Relaxed structures from a DFT study of Br on F's site in MgF2 (P42/mnm)

They can include metastable forms and reference structures, such as a clean host or a free molecule. Learned potentials proposed many of the starting structures, and made any amorphous part.

A periodic cell (BrF127Mg64, charge +3, atomic moments summing to 0.9 μB), relaxed in r2SCAN:
192
Lattice="-9.2388 -9.2388 0 9.2388 -9.2388 0 0 -9.2388 12.1788" pbc="T T T"
F -1.318 -15.311 0.045
F 3.232 -6.038 0.005
F -1.425 -1.57 0.021
F 1.295 -3.086 0.052
F -3.442 -7.684 0.173
Br 1.315 -16.602 1.217
F -8.089 -9.459 1.302
F 1.1 -14.766 1.413
F -1.125 -17.773 1.546
Mg -2.381 -16.191 1.528
F -3.671 -14.752 1.514
F -5.507 -13.007 1.514
F -0.861 -13.041 1.532
F 3.677 -12.985 1.508
Mg -6.827 -11.647 1.51
Mg -2.257 -11.614 1.523
Mg 6.848 -11.615 1.536
Mg 2.297 -11.532 1.515
F -3.621 -10.198 1.524
F 0.912 -10.156 1.516
F 5.534 -10.147 1.52
F -5.52 -8.638 1.511
F -0.946 -8.391 1.513
F 3.688 -8.354 1.514
Mg -4.903 -6.896 1.526
Mg -2.086 -6.874 1.515
Mg 2.298 -6.937 1.507
F 0.899 -5.501 1.514
F -3.684 -5.434 1.509
F -1.008 -3.792 1.518
F -3.444 -7.683 2.838
F -1.291 -15.348 3.007
F 3.377 -15.332 3.005
Mg -4.607 -13.881 3.045
F -3.209 -12.461 3.045
F 1.389 -12.488 3.022
F -7.932 -12.342 2.966
F 7.861 -10.764 3.01
F -6.034 -10.702 3.03
F -1.359 -10.701 3.041
F 3.228 -10.687 3.046
Mg 0.006 -9.258 3.042
Mg 4.596 -9.243 3.045
F 1.357 -7.82 3.021
F 3.234 -6.035 3.013
Mg -0.004 -4.596 3.044
F -3.255 -17.052 3.063
Mg 4.564 -13.704 3.134
F 5.968 -12.424 3.077
Mg -4.576 -9.427 3.086
F -1.394 -6.03 3.081
Mg -0.23 -18.52 3.179
Mg -0.053 -13.805 3.151
F 1.14 -17.079 3.333
F 3.71 -17.6 4.494
F -3.674 -14.731 4.547
F -5.563 -12.951 4.522
F -1.004 -8.347 4.51
Mg 2.308 -6.921 4.527
F 0.936 -5.482 4.536
F 0.868 -19.38 4.55
Mg -2.347 -16.158 4.594
Mg 2.383 -16.128 4.623
F 0.98 -14.723 4.551
F 5.508 -14.726 4.555
F -0.938 -12.969 4.625
F 3.635 -12.957 4.633
F 8.302 -12.964 4.56
Mg -6.97 -11.563 4.575
Mg -2.295 -11.554 4.588
Mg 6.918 -11.561 4.608
Mg 2.276 -11.525 4.588
F -3.654 -10.128 4.597
F 0.899 -10.13 4.559
F 5.552 -10.136 4.552
F 3.678 -8.351 4.554
Mg -2.338 -6.889 4.594
F -1.04 -17.625 4.656
F -5.996 -15.26 6.036
F 1.364 -7.811 6.036
F 1.369 -21.679 6.085
F -1.381 -19.902 6.098
F 3.202 -19.861 6.054
Mg -0.005 -18.475 6.145
Mg 4.604 -18.473 6.109
F 1.398 -17.063 6.081
F -3.27 -17.045 6.104
F 5.975 -17.043 6.071
F -1.365 -15.278 6.075
F 3.257 -15.272 6.125
Mg 0.012 -13.864 6.133
Mg -4.621 -13.832 6.053
Mg 4.613 -13.841 6.145
F 5.995 -12.453 6.1
F -3.233 -12.421 6.087
F 1.365 -12.43 6.101
F -1.377 -10.629 6.086
F 3.217 -10.638 6.089
Mg -0.021 -9.209 6.067
Mg 4.614 -9.24 6.076
F -1.401 -6.023 6.087
Mg -0.004 -4.622 6.076
Mg -6.923 -16.17 7.521
F -0.924 -22.21 7.599
Mg -2.313 -20.794 7.616
Mg 2.302 -20.772 7.601
F -3.704 -19.379 7.603
F 0.915 -19.369 7.637
F -5.558 -17.582 7.606
F -0.944 -17.568 7.634
F 3.687 -17.576 7.616
Mg -2.322 -16.156 7.601
Mg 2.298 -16.176 7.644
Mg 6.917 -16.156 7.615
F -8.31 -14.776 7.588
F 0.928 -14.757 7.63
F 5.536 -14.75 7.638
F -3.67 -14.72 7.565
F -5.535 -12.918 7.559
F -0.922 -12.945 7.625
F 3.674 -12.941 7.64
Mg -2.287 -11.512 7.6
Mg 2.297 -11.526 7.613
F -3.692 -10.118 7.614
F 0.93 -10.091 7.602
F -0.911 -8.303 7.602
F -5.932 -15.216 8.988
Mg -4.581 -13.796 9.043
Mg 0.017 -23.12 9.079
F -3.249 -21.685 9.135
F 1.39 -21.716 9.128
F -1.392 -19.893 9.13
F 3.224 -19.879 9.123
Mg -4.627 -18.488 9.098
Mg -0.033 -18.462 9.149
Mg 4.615 -18.469 9.138
F 6.015 -17.066 9.138
F -1.399 -15.265 9.129
F 7.873 -15.274 9.145
Mg -0.004 -13.856 9.135
Mg 4.591 -13.848 9.147
F -3.224 -12.415 9.101
F 1.346 -12.401 9.145
Mg 0.034 -9.186 9.098
F 1.354 -17.056 9.161
F -7.784 -17.022 9.156
F -3.289 -17.033 9.154
F 3.223 -15.272 9.151
F -1.362 -10.604 9.166
F 3.202 -10.619 9.163
Mg -6.713 -16.039 10.482
F -0.92 -22.225 10.582
F 3.648 -22.203 10.573
Mg -2.298 -20.809 10.625
Mg 2.286 -20.76 10.621
F -3.654 -19.367 10.613
F 0.896 -19.38 10.649
Mg -2.334 -16.131 10.62
Mg 6.902 -16.137 10.639
F -3.719 -14.71 10.634
Mg -2.333 -11.573 10.607
Mg 2.273 -11.546 10.644
F 0.99 -24.075 10.742
F 5.554 -19.375 10.663
F -5.567 -17.603 10.741
F -1.014 -17.6 10.705
F 3.684 -17.585 10.66
F 8.347 -17.504 10.657
Mg 2.298 -16.165 10.667
F 0.933 -14.715 10.672
F 5.55 -14.741 10.657
F -0.944 -12.966 10.652
F 3.661 -12.96 10.681
F 0.92 -10.028 10.731
Mg -0.064 -23.019 12.085
Mg 4.587 -22.936 12.078
F 5.968 -21.659 12.149
Mg -4.553 -18.672 12.139
Mg 8.922 -18.596 12.088
F -1.394 -15.268 12.129
F -3.201 -21.71 12.168
F 1.387 -21.715 12.169
F -5.985 -19.97 12.173
F -1.358 -19.953 12.172
F 3.232 -19.928 12.164
Mg 0.007 -18.502 12.169
Mg 4.596 -18.482 12.171
F 1.355 -17.065 12.176
F 6.019 -17.077 12.153
F -5.819 -15.336 12.151
Mg 4.626 -13.881 12.161
Mg -0.005 -13.835 12.168

A periodic cell (BrF127Mg64, charge +2), relaxed in r2SCAN:
192
Lattice="-9.2388 -9.2388 0 9.2388 -9.2388 0 0 -9.2388 12.1788" pbc="T T T"
F -1.359 -15.286 0.019
F 1.353 -7.825 0.001
F 3.217 -6.026 0.013
F 1.311 -3.12 0.031
F -1.426 -1.539 0
F -3.435 -7.684 0.16
Br 1.358 -16.629 0.987
F 1.06 -14.812 1.213
F -8.171 -9.766 1.355
Mg -2.376 -16.191 1.528
F -3.693 -14.74 1.512
F -5.546 -12.956 1.517
F -0.857 -13.043 1.528
F 3.695 -12.956 1.505
Mg -2.26 -11.614 1.526
Mg 6.888 -11.562 1.549
Mg -6.904 -11.545 1.51
Mg 2.292 -11.532 1.511
F -3.617 -10.193 1.535
F 0.906 -10.149 1.517
F 5.525 -10.135 1.523
F -5.516 -8.639 1.516
F -0.95 -8.382 1.514
F 3.671 -8.348 1.516
Mg -4.988 -6.864 1.527
Mg -2.122 -6.875 1.518
Mg 2.288 -6.93 1.514
F 0.884 -5.513 1.515
F -3.692 -5.442 1.521
F -0.994 -3.77 1.518
F -1.149 -17.762 1.553
F -3.445 -7.681 2.848
F -1.312 -15.336 3.005
F 3.371 -15.287 3.021
Mg -4.628 -13.859 3.038
F -3.209 -12.463 3.043
F 1.392 -12.503 3.009
F -7.915 -12.379 2.976
F -1.355 -10.702 3.039
F 3.212 -10.674 3.044
F 7.886 -10.717 3.02
Mg -0.002 -9.253 3.044
Mg 4.59 -9.233 3.046
F 1.356 -7.822 3.029
F 3.222 -6.027 3.017
Mg -0.009 -4.592 3.044
F -3.293 -17.028 3.056
Mg -0.036 -13.844 3.136
Mg 4.579 -13.69 3.135
F 5.986 -12.402 3.072
F -6.03 -10.701 3.061
Mg -4.59 -9.413 3.1
F -1.4 -6.03 3.077
Mg -0.091 -18.487 3.151
F 1.267 -17.226 3.488
F 3.774 -17.582 4.536
F -3.681 -14.735 4.54
F -5.562 -12.957 4.537
F -1.003 -8.346 4.514
Mg 2.303 -6.917 4.54
F 0.923 -5.493 4.537
F 0.813 -19.495 4.616
F -1.063 -17.657 4.632
Mg -2.34 -16.176 4.58
Mg 2.338 -16.187 4.611
F 0.971 -14.725 4.561
F 5.518 -14.713 4.559
F -0.929 -12.974 4.603
F 8.301 -12.957 4.561
F 3.645 -12.933 4.628
Mg -6.978 -11.575 4.582
Mg -2.291 -11.564 4.583
Mg 2.268 -11.528 4.583
Mg 6.942 -11.522 4.603
F -3.643 -10.139 4.597
F 0.892 -10.13 4.559
F 5.537 -10.127 4.552
F 3.667 -8.347 4.558
Mg -2.352 -6.893 4.589
F -1.409 -19.886 6.125
Mg -0.008 -18.47 6.118
Mg 4.611 -18.475 6.113
F 5.992 -17.05 6.083
F -3.283 -17.04 6.103
F -6.004 -15.262 6.054
F -1.375 -15.279 6.069
F 3.24 -15.271 6.106
Mg 0.014 -13.873 6.121
Mg -4.62 -13.841 6.056
Mg 4.601 -13.843 6.133
F -7.848 -12.479 6.102
F -3.228 -12.433 6.084
F 1.359 -12.427 6.098
F 5.987 -12.443 6.087
F -6.029 -10.63 6.061
F -1.376 -10.636 6.084
F 3.203 -10.63 6.088
Mg -0.025 -9.209 6.077
Mg 4.606 -9.238 6.08
F 1.363 -7.812 6.05
F -1.407 -6.023 6.083
Mg -0.014 -4.621 6.072
F 1.392 -17.07 6.161
F -0.938 -22.206 7.594
Mg -2.331 -20.789 7.613
Mg 2.3 -20.769 7.596
F -3.724 -19.373 7.613
F 0.902 -19.378 7.635
F -5.566 -17.575 7.608
F -0.954 -17.569 7.629
F 3.701 -17.567 7.625
Mg -6.932 -16.165 7.555
Mg -2.322 -16.158 7.596
Mg 2.303 -16.169 7.644
Mg 6.913 -16.151 7.616
F -8.326 -14.779 7.587
F -3.679 -14.727 7.574
F 0.93 -14.745 7.634
F 5.526 -14.747 7.634
F -0.926 -12.952 7.615
F -5.533 -12.924 7.569
F 3.668 -12.941 7.634
Mg -2.291 -11.521 7.597
Mg 2.29 -11.524 7.612
F -3.692 -10.123 7.618
F 0.92 -10.093 7.61
F -0.917 -8.303 7.61
F -5.95 -15.23 9.047
Mg 0.008 -23.107 9.072
F -3.262 -21.678 9.135
F 1.384 -21.697 9.121
F -1.406 -19.883 9.129
F 3.217 -19.867 9.12
Mg -4.642 -18.471 9.109
Mg -0.036 -18.458 9.133
Mg 4.613 -18.467 9.139
F 6.003 -17.058 9.139
F -1.393 -15.27 9.123
F 7.854 -15.265 9.147
Mg -0.008 -13.854 9.132
Mg -4.591 -13.805 9.057
Mg 4.586 -13.845 9.145
F -3.226 -12.414 9.102
F 1.344 -12.403 9.143
F -1.368 -10.614 9.15
Mg 0.018 -9.19 9.118
F 1.354 -17.053 9.168
F -7.804 -17.025 9.172
F -3.287 -17.028 9.154
F 3.218 -15.265 9.156
F 3.197 -10.618 9.159
F -0.943 -22.199 10.566
F 3.672 -22.163 10.578
Mg -2.313 -20.793 10.624
Mg 2.282 -20.752 10.618
F -3.659 -19.355 10.618
F 0.89 -19.368 10.646
Mg -6.775 -16.055 10.556
Mg -2.334 -16.125 10.624
Mg 6.887 -16.137 10.646
F -3.669 -14.668 10.626
F -0.945 -12.965 10.649
Mg -2.327 -11.559 10.608
Mg 2.265 -11.539 10.647
F 0.964 -24.006 10.666
F 5.543 -19.37 10.663
F -5.561 -17.597 10.739
F -1.012 -17.594 10.701
F 3.679 -17.579 10.664
F 8.305 -17.532 10.663
Mg 2.294 -16.159 10.669
F 0.923 -14.721 10.671
F 5.529 -14.732 10.665
F 3.655 -12.953 10.669
F 0.91 -10.038 10.726
Mg -0.082 -23.011 12.055
Mg 4.623 -22.908 12.077
Mg -4.555 -18.657 12.15
Mg 8.957 -18.573 12.137
F -5.747 -15.264 12.108
F -1.396 -15.267 12.141
F -3.209 -21.698 12.169
F 1.37 -21.688 12.159
F 5.995 -21.632 12.169
F -5.977 -19.962 12.155
F -1.364 -19.946 12.174
F 3.221 -19.91 12.164
Mg 0 -18.496 12.167
Mg 4.593 -18.475 12.176
F 5.985 -17.057 12.159
Mg 4.599 -13.851 12.172
Mg -0.008 -13.832 12.17

A periodic cell (BrF51Mg26, charge +2), relaxed in r2SCAN with forces of up to 0.12 eV/Å left:
78
Lattice="9.2388 0 -3.0447 0 4.6194 -9.1341 4.6194 9.2388 0" pbc="T T T"
F 10.249 7.717 -11.217
Mg 6.851 7.01 -10.654
F 8.428 9.987 -10.67
F 10.181 12.927 -10.706
Mg 11.458 11.401 -10.619
F 8.15 5.538 -10.545
Br 1.17 6.035 -9.269
Mg 4.721 4.623 -9.178
F 3.364 7.826 -9.153
F 7.855 7.86 -9.159
Mg 4.668 9.33 -9.152
F 6.024 10.756 -9.217
F 12.438 12.43 -9.2
F 7.923 12.465 -9.168
Mg 9.259 4.667 -9.14
F 5.971 6.116 -9.138
F 10.603 10.544 -9.109
Mg 9.128 9.293 -8.976
F 8.3 5.54 -7.658
Mg 6.891 11.672 -7.65
F 5.355 12.962 -7.694
F 5.601 3.729 -7.644
F 3.815 5.491 -7.648
Mg 6.929 6.956 -7.617
Mg 11.57 6.975 -7.572
F 10.133 8.346 -7.599
F 5.537 8.381 -7.612
F 3.667 10.066 -7.602
F 8.242 10.205 -7.557
F 12.981 10.219 -7.605
Mg 11.571 11.566 -7.628
Mg 2.785 7.033 -7.439
F 3.218 3.304 -6.161
Mg 9.198 4.625 -6.168
F 10.583 6.031 -6.178
F 1.504 6.1 -6.163
F 6.009 10.744 -6.155
F 7.879 3.174 -6.07
Mg 4.692 4.608 -6.106
F 6.005 6.093 -6.097
F 7.842 7.873 -6.108
Mg 4.707 9.338 -6.058
Mg 9.227 9.264 -6.066
F 10.59 10.678 -6.132
F 3.285 7.995 -5.93
Mg 2.324 2.355 -4.665
F 10.269 3.821 -4.688
Mg 6.854 2.313 -4.605
F 0.917 3.748 -4.621
F 5.63 3.817 -4.578
F 8.286 5.537 -4.624
F 3.774 5.635 -4.643
Mg 11.418 6.786 -4.615
Mg 6.932 6.999 -4.589
F 10.147 8.307 -4.566
F 12.716 9.99 -4.575
F 8.325 10.172 -4.568
F 5.597 8.45 -4.504
F 3.377 3.341 -3.322
Mg 9.173 4.57 -3.196
F 1.459 1.529 -3.053
F 7.849 3.158 -3.094
Mg 4.688 4.778 -3.12
F 12.349 7.49 -3.077
Mg 9.238 9.254 -3.069
Mg 4.608 9.359 -3.052
F 6.025 1.395 -3.039
F 10.556 5.881 -3.013
F 6.033 6.179 -2.982
F 3.309 7.795 -2.962
F 7.873 7.85 -3.021
Mg 13.191 9.071 -2.904
Mg 2.64 2.625 -1.772
F 3.754 0.983 -1.55
F 5.543 3.818 -1.579
F 3.621 5.424 -1.572
Mg 7.138 6.862 -1.524
F 5.712 8.913 -1.167

A periodic cell (BrF51Mg26, charge +4), relaxed in r2SCAN with forces of up to 0.31 eV/Å left:
78
Lattice="9.2388 0 -3.0447 0 4.6194 -9.1341 4.6194 9.2388 0" pbc="T T T"
Br 10.479 6.565 -10.83
F 7.994 5.292 -10.709
Mg 6.813 6.936 -10.713
Mg 11.421 11.329 -10.719
F 10.223 12.863 -10.743
F 10.336 8.352 -10.586
F 8.177 10.136 -10.473
F 7.97 7.729 -9.28
Mg 4.627 9.437 -9.258
Mg 4.744 4.409 -9.194
Mg 9.018 4.435 -9.203
F 3.487 7.742 -9.239
F 12.47 12.204 -9.244
F 10.543 10.598 -9.137
F 5.874 10.898 -9.1
F 7.92 12.371 -9.144
F 10.439 6.119 -8.986
F 5.798 6.203 -9.036
Mg 9.163 9.278 -9.017
F 1.036 4.357 -7.831
F 8.153 5.434 -7.789
F 3.719 5.253 -7.68
Mg 4.34 6.993 -7.662
Mg 7.112 7.032 -7.689
F 5.605 8.452 -7.69
F 3.599 9.986 -7.676
F 5.685 3.719 -7.633
F 10.201 8.346 -7.62
F 12.885 10.096 -7.595
Mg 7.03 11.546 -7.639
Mg 11.545 11.473 -7.616
F 8.216 10.035 -7.55
Mg 9.128 4.681 -6.329
F 5.799 6.238 -6.333
F 10.595 5.956 -6.196
F 5.902 10.845 -6.202
F 7.957 3.147 -6.104
F 3.272 3.157 -6.117
Mg 4.676 4.483 -6.106
F 3.426 7.777 -6.15
F 7.9 7.795 -6.128
Mg 9.266 9.241 -6.059
Mg 4.609 9.425 -6.077
F 10.564 10.702 -6.097
F 8.178 5.494 -4.836
F 0.88 3.75 -4.694
F 3.737 5.535 -4.677
Mg 11.443 6.811 -4.655
Mg 6.848 7.032 -4.662
Mg 2.299 2.321 -4.627
Mg 6.907 2.327 -4.605
F 5.664 3.823 -4.59
F 10.187 8.295 -4.603
F 5.591 8.493 -4.603
F 8.248 10.07 -4.555
F 12.821 10.111 -4.593
Mg 2.453 7.023 -4.55
F 3.297 3.257 -3.166
F 10.422 5.807 -3.154
Mg 13.469 9.029 -3.183
F 5.929 1.46 -3.091
Mg 4.652 4.69 -3.128
Mg 8.649 5.039 -3.076
F 6.074 6.069 -3.086
F 12.384 7.523 -3.084
F 7.95 7.652 -3.088
Mg 9.275 9.156 -3.109
Mg 4.634 9.322 -3.052
F 1.403 1.549 -3.026
F 7.906 3.247 -3.044
F 3.296 7.803 -2.995
Mg 2.7 2.237 -1.689
F 5.604 3.849 -1.562
F 3.618 5.462 -1.637
F 3.756 0.71 -1.524
Mg 6.868 7.057 -1.514
F 5.546 8.494 -1.498
F 1.102 2.118 -0.519

A periodic cell (BrF51Mg26, charge +4), relaxed in r2SCAN with forces of up to 0.22 eV/Å left:
78
Lattice="9.2388 0 -3.0447 0 4.6194 -9.1341 4.6194 9.2388 0" pbc="T T T"
F 10.356 13.126 -10.822
F 8.125 5.502 -10.705
Mg 6.939 7.125 -10.589
F 8.494 9.915 -10.637
Mg 11.584 11.395 -10.605
Br 1.097 4.913 -9.443
F 8.021 12.405 -9.252
Mg 4.792 4.659 -9.159
Mg 9.164 4.734 -9.17
F 10.636 6.167 -9.203
F 12.498 12.459 -9.213
F 6.027 6.171 -9.128
F 7.987 7.844 -9.114
Mg 4.735 9.332 -9.069
F 10.649 10.6 -9.113
F 6.14 10.676 -9.139
F 3.356 7.921 -8.935
Mg 9.227 9.303 -8.913
F 1.246 6.685 -8.713
F 1.065 3.899 -7.771
F 5.661 3.789 -7.65
F 3.748 5.453 -7.688
Mg 7.082 11.56 -7.665
F 8.292 5.561 -7.65
Mg 11.513 6.914 -7.555
Mg 6.986 7.007 -7.565
F 5.653 8.441 -7.554
F 13.02 10.249 -7.568
Mg 11.596 11.594 -7.624
F 10.214 8.38 -7.518
F 3.759 10.108 -7.545
F 8.335 10.15 -7.491
Mg 2.732 6.971 -7.382
F 3.33 3.315 -6.238
Mg 9.198 4.662 -6.174
F 6.036 10.838 -6.152
F 7.908 3.222 -6.1
Mg 4.728 4.673 -6.125
F 10.545 6.048 -6.089
F 5.964 6.172 -6.085
F 10.582 10.747 -6.103
F 7.924 7.873 -6.012
Mg 4.761 9.35 -6.024
Mg 9.29 9.273 -5.994
F 3.316 7.952 -5.896
Mg 2.417 2.536 -4.771
Mg 6.88 2.47 -4.647
F 0.939 3.797 -4.645
F 5.552 3.823 -4.57
F 10.22 3.825 -4.624
F 3.672 5.533 -4.621
F 8.246 5.55 -4.648
Mg 6.902 7.01 -4.567
F 12.579 10.026 -4.614
Mg 11.481 6.715 -4.547
F 8.215 10.196 -4.546
F 5.62 8.521 -4.405
F 10.306 8.482 -4.34
F 3.244 3.219 -3.165
Mg 9.126 4.661 -3.231
F 7.89 3.183 -3.076
Mg 4.629 4.71 -3.086
F 12.494 7.57 -3.053
Mg 4.36 9.178 -3.05
F 5.938 1.524 -3.03
F 10.593 5.901 -2.961
F 6.052 6.053 -3.028
F 7.901 7.795 -2.983
Mg 11.777 9.277 -3.024
Mg 8.995 9.367 -3.003
F 3.208 7.684 -2.942
F 1.204 1.225 -2.012
Mg 2.598 2.763 -1.459
F 5.55 3.822 -1.528
F 3.604 5.33 -1.503
Mg 7.138 6.714 -1.547
F 5.529 8.104 -1.51
F 3.711 1.06 -1.428

A periodic cell (BrF51Mg26, charge +1, atomic moments summing to 0.8 μB), relaxed in r2SCAN with forces of up to 0.13 eV/Å left:
78
Lattice="9.2388 0 -3.0447 0 4.6194 -9.1341 4.6194 9.2388 0" pbc="T T T"
F 10.358 13.065 -10.772
F 10.21 8.356 -10.642
F 8.319 10.083 -10.645
Mg 11.558 11.41 -10.623
F 8.021 5.474 -10.482
Mg 6.894 7.082 -10.549
F 12.511 12.389 -9.169
F 7.93 12.458 -9.188
Mg 4.686 4.648 -9.136
Mg 9.259 4.623 -9.142
Br 1.047 5.664 -9.093
F 5.949 6.14 -9.091
F 10.638 6.089 -9.097
F 3.237 7.801 -9.135
F 7.88 7.858 -9.08
Mg 4.65 9.247 -9.108
Mg 9.258 9.243 -9.105
F 6.048 10.628 -9.126
F 10.608 10.661 -9.115
F 5.596 3.764 -7.639
F 8.328 5.518 -7.621
F 3.724 5.552 -7.614
Mg 6.968 6.941 -7.565
Mg 11.557 6.943 -7.57
F 5.574 8.344 -7.587
F 10.202 8.369 -7.581
F 3.684 10.033 -7.577
F 8.337 10.137 -7.606
F 12.975 10.147 -7.591
Mg 6.984 11.561 -7.644
Mg 11.584 11.555 -7.631
F 1.015 3.727 -7.526
Mg 2.459 7.056 -7.464
F 3.297 3.208 -6.116
F 7.876 3.241 -6.135
Mg 4.635 4.648 -6.11
Mg 9.255 4.613 -6.114
F 6.035 6.043 -6.079
F 10.606 6.024 -6.082
Mg 9.283 9.272 -6.093
F 6.049 10.662 -6.121
F 10.576 10.746 -6.119
F 7.948 7.811 -6.039
F 3.306 7.87 -5.971
Mg 4.698 9.258 -6.049
Mg 6.897 2.468 -4.665
F 12.69 10.126 -4.731
Mg 2.328 2.324 -4.632
F 0.952 3.732 -4.575
F 10.194 3.679 -4.557
F 5.547 3.788 -4.576
F 3.704 5.548 -4.587
F 8.329 5.457 -4.571
Mg 11.554 6.801 -4.583
Mg 6.96 6.907 -4.558
F 5.617 8.35 -4.562
F 8.353 10.132 -4.572
F 10.377 8.454 -4.443
F 3.309 3.238 -3.162
F 1.447 1.436 -3.071
F 6.082 1.413 -3.053
Mg 4.63 4.687 -3.076
F 6.075 5.973 -3.067
Mg 9.155 9.23 -3.056
Mg 12.19 9.375 -3.055
F 7.876 3.143 -3.035
Mg 9.237 4.601 -3.037
F 10.593 6.001 -3.04
F 12.519 7.577 -3.03
F 3.237 7.783 -3.004
F 7.945 7.752 -3.049
Mg 4.658 9.213 -3.034
Mg 2.474 2.415 -1.663
F 5.577 8.201 -1.711
F 3.778 0.933 -1.541
F 5.512 3.753 -1.543
F 3.671 5.426 -1.524
Mg 6.941 6.892 -1.53

A periodic cell (BrF51Mg26, charge +3, atomic moments summing to 0.9 μB), relaxed in r2SCAN with forces of up to 0.16 eV/Å left:
78
Lattice="9.2388 0 -3.0447 0 4.6194 -9.1341 4.6194 9.2388 0" pbc="T T T"
F 10.51 8.688 -11.151
Mg 6.816 6.956 -10.652
F 8.28 10.077 -10.68
Mg 11.405 11.429 -10.689
F 10.18 12.961 -10.679
F 8.325 5.484 -10.599
Br 10.323 7.021 -10.387
Mg 4.62 4.438 -9.168
F 3.42 7.736 -9.165
F 7.808 7.849 -9.171
Mg 4.591 9.4 -9.221
F 7.899 12.304 -9.155
F 12.388 12.288 -9.18
Mg 9.158 4.324 -9.105
F 10.542 10.584 -9.125
F 5.997 10.691 -9.142
F 5.802 6.156 -8.983
Mg 9.045 9.39 -9.025
F 0.899 3.739 -7.676
F 8.31 5.416 -7.692
F 10.121 8.298 -7.688
F 5.577 3.677 -7.617
F 3.614 5.24 -7.643
Mg 4.317 6.945 -7.644
Mg 7.135 6.923 -7.611
F 5.538 8.412 -7.623
F 3.623 10.081 -7.643
F 12.891 10.111 -7.558
Mg 11.513 11.482 -7.58
Mg 6.913 11.575 -7.606
F 8.233 10.126 -7.489
F 5.767 6.174 -6.315
F 10.598 6.008 -6.152
F 3.313 7.755 -6.158
F 3.215 3.153 -6.067
F 7.859 3.15 -6.085
Mg 4.637 4.438 -6.061
Mg 9.245 4.549 -6.13
F 7.85 7.815 -6.083
F 10.619 10.623 -6.053
F 5.941 10.727 -6.111
F 1.429 5.704 -5.969
Mg 9.249 9.228 -6.047
Mg 4.579 9.401 -6.045
F 8.154 5.503 -4.751
Mg 2.317 2.251 -4.569
F 0.891 3.606 -4.551
F 10.158 3.696 -4.554
F 3.749 5.537 -4.635
Mg 11.461 6.908 -4.617
Mg 6.86 6.998 -4.587
F 5.502 8.395 -4.597
F 10.16 8.354 -4.569
F 8.387 0.914 -4.461
Mg 6.953 2.276 -4.548
F 5.631 3.743 -4.543
Mg 2.389 6.955 -4.504
F 8.296 10.103 -4.546
Mg 9.039 4.767 -3.223
F 3.289 3.244 -3.144
Mg 4.633 4.667 -3.088
F 5.987 6.077 -3.071
F 10.428 6.117 -3.147
F 7.848 7.8 -3.058
Mg 13.664 9.009 -3.052
F 1.435 1.422 -2.98
F 6.005 1.403 -3.013
F 7.944 3.153 -2.959
F 12.377 7.672 -3.039
F 3.242 7.855 -3.003
Mg 9.217 9.224 -3.048
Mg 4.648 9.273 -3.004
Mg 2.463 2.439 -1.631
F 3.619 5.511 -1.587
Mg 6.912 6.938 -1.55
F 3.659 0.869 -1.461
F 5.53 3.789 -1.54
F 5.566 8.386 -1.456
